Computed values

Calculations on AlAsSiS [P3m1, #156] with TASK yield a m_e* of 0.58 m_0.
With DFT (r2SCAN), we obtain for CaLaMg4As4 [C2/m, #12] an average nearest-neighbor distance around Ca (CN = 6) of 3.111 angstrom and an average nearest-neighbor distance around La (CN = 6) of 3.128 angstrom.
Calculations on CsRb2InBr4 [P2/m, #10] with vdW-DF-cx yield a calculated energy band gap of 3.2 eV.
With DFT-PBEsol, we obtain for MnCo2Pd [P4mm, #99] (at 9 GPa) a magnetization M of 1.8 Bohr magnetons per atom.
Calculations on MgCdZnTe3 [P2, #3] with hybrid DFT (HSE06) yield a cell volume per atom of 29 Å³/atom.
With r2SCAN+D3(BJ), we obtain for LiTaF6 [C2/m, #12] (remark: without LO-TO splitting) a highest-frequency Γ mode without LO–TO splitting of 711 cm⁻¹.
Calculations on SrYSi [P4/nmm] (on the lattice of SrYGa) with HISS+SOC yield an electronic DOS in a window of about ±0.2 eV centered on the Fermi energy of 0.663 states/eV per atom.
Calculations on Li2CdCl2Br2 [Cmmm, #65] (lattice fixed to that of Li2MgCl2Br2) with DFT-PBEsol yield a static relative permittivity of 13.
Calculations on BiOI [C2/m, #12] with r2SCAN+D3(BJ) yield a cell volume per atom of 27 Å³/atom. Measurements on BiOI (P4/nmm) find a volume of 24.34 Å³/atom (295 K, diffraction).
Calculations on β-cristobalite SiO2 [I-42d, #122] (sheared by +2.4% between the [110] and [001] axes) with DFT (r2SCAN) yield an energy difference ΔE with respect to the unstrained lattice of 0.866 meV atom⁻¹ and a shear stress component of 0.572 GPa.
With r2SCAN+rVV10, we obtain for Sn3S5Te [P3m1, #156] (lattice fixed to that of Zr3S5Te) an electronic DOS in a window of about ±0.2 eV centered on the Fermi energy of 0.149 states/eV per atom.
With SevenNet-0+D3(BJ) (machine-learned potential), we obtain for ScBiSb2Se2Te4 [Pm, #6] a heat of formation of -0.5 eV atom⁻¹.
Calculations on BaKAuF6 [C2, #5] (lattice fixed to that of BaAgAuF6) with SevenNet-0 (machine-learned potential) (remark: without LO-TO splitting) yield a highest-frequency Γ mode without LO–TO splitting of 581 cm⁻¹.
With N12, we obtain for YScAl4 [F-43m, #216] (remark: without LO-TO splitting) a highest-frequency Γ mode without LO–TO splitting of 432 cm⁻¹.
Calculations on MnSn4 [Fmmm] with hybrid DFT (HSE06) yield a cell volume per atom of 26 Å³/atom.
Calculations on Mg6HgO7 [R-3m, #166] with DFT-PBEsol yield a mean high-frequency relative permittivity of 4.125 and a polarization-averaged long-wavelength refractive index of 2.031.
Calculations on LaZn2InGe [Imm2, #44] with PET-MAD-S 1.6 (machine-learned potential) yield a lowest Γ-point phonon frequency excluding acoustic modes (imaginary reported as negative) of 49.96 cm⁻¹.
Calculations on Sr2ZnO3 [Pnma, #62] with MACE-MPA-0 (machine-learned potential) yield a polycrystalline shear modulus in the Voigt-Reuss-Hill approximation of 46.73 GPa, a VRH-averaged elastic modulus E of 117.9 GPa, a Poisson's ratio from the Hill-averaged bulk and shear moduli of 0.261, a polycrystalline longitudinal sound velocity of 5.236 km/s, a polycrystalline transverse sound velocity of 2.978 km/s and a Debye temperature derived from elastic moduli of 398.2 K.
With DFT (r2SCAN), we obtain for In7P5As2 [R3m] a harmonic mean of the directional hole effective masses of 0.153 m_0.
Calculations on V2CSb [P63/mmc, #194] with LAK yield an electronic DOS in a window of about ±0.2 eV centered on the Fermi energy of 0.898 states/eV per atom.
Calculations on PbGe2Br6 [C2/m] with DFT-PBEsol (remark: doubtful: two programs disagree under PBEsol) yield a cell volume per atom of 43 Å³/atom.
Calculations on Y4In2O [I4/mmm, #139] with hybrid DFT (HSE06) yield a calculated energy band gap of 0.0 eV.
Calculations on Cs2AgCl7 [I4/mmm, #139] with DFT-PBEsol (remark: without LO-TO splitting) yield a highest-frequency Γ mode without LO–TO splitting of 352 cm⁻¹.
With DFT-PBEsol, we obtain for LiTiIrSn [F-43m, #216] a cell volume per atom of 15 Å³/atom.
With rVV10, we obtain for ZnAg3 [Pm-3m, #221] a cell volume per atom of 17 Å³/atom.
With DFT-PBEsol, we obtain for GaAl2N3 [I4/mmm, #139] (under biaxial strain of -1.6% in the (001) plane) an energy difference ΔE with respect to the unstrained lattice of 6.841 meV atom⁻¹ and a mean in-plane stress (negative in compression) of -8.110 GPa.
With SevenNet-0 (machine-learned potential), we obtain for CoNi2Ga3 [P4/mmm, #123] (at 2 GPa) (remark: without LO-TO splitting) a highest-frequency Γ mode without LO–TO splitting of 227 cm⁻¹.
With DFT (r2SCAN), we obtain for Y3AlAs4 [R3m, #160] a mean high-frequency relative permittivity of 7.587 and a polarization-averaged long-wavelength refractive index of 2.755.
Calculations on CuAlTe2 [Pm, #6] (at 0.5 GPa) with HSE06+D3 (remark: doubtful) yield a calculated energy band gap of 1.4 eV. In the lab, CuAlTe2 (I-42d) at ambient pressure shows a band gap of 2.06 eV.
With DD-RSH-CAM, we obtain for LiTlO [R-3m, #166] a calculated energy band gap of 2.4 eV.
Calculations on CuAgIn2S2Se2 [P1] with DFT (r2SCAN) (remark: without LO-TO splitting) yield a highest-frequency Γ mode without LO–TO splitting of 305 cm⁻¹.
With optB86b-vdW, we obtain for V6Pd2CuAu [Amm2] (-3% uniaxial strain along [001], other dimensions held) an electronic DOS in a window of about ±0.2 eV centered on the Fermi energy of 0.851 states/eV per atom.